compound & space group & case & method & remark & result & measured \\
\hline
C40 TiSi2 & #180 & +1.5% uniaxial deformation along [1-100] & HSEsol & - & average volume per atom 13.8 Å³/atom & unstrained TiSi2 (Fddd): volume = 14.14 Å³/atom (diffraction) \\
BaPd3Ge & #107 & - & PET-MAD-S 1.6 (machine-learned potential) & - & lowest Γ-point phonon frequency excluding acoustic modes (imaginary reported as negative) 63.94 cm⁻¹ & - \\
cubic TaC & - & - & r²SCAN & doubtful; without LO-TO splitting & maximum zone-center phonon frequency (no LO-TO splitting) 534 cm⁻¹ & - \\
Ta5Se4 & I4/m & - & PBEsol & - & bulk modulus B0 146 GPa & - \\
MnFe9CoPt & #139 & I4/mmm-ordered, unlike-pair fraction 100% & PBEsol & - & average volume per atom 11.4 Å³/atom & - \\
Tl2PdF3Br & #38 & under +2.25% shear between [001] and [100] & vdW-DF-cx & - & energy difference ΔE with respect to the unstrained lattice 0.325 meV/atom; shearing stress 0.200 GPa & - \\
ordered Ta0.25Nb0.75As0.5P0.5 & #8 & - & r²SCAN+rVV10 & - & average volume per atom 16.7 Å³/atom & - \\
BiAgSe2 & #113 & - & HSEsol & - & calculated energy band gap 0.87 eV & BiAgSe2 (P-3m1): band gap = 0.6 eV (at an unstated temperature) \\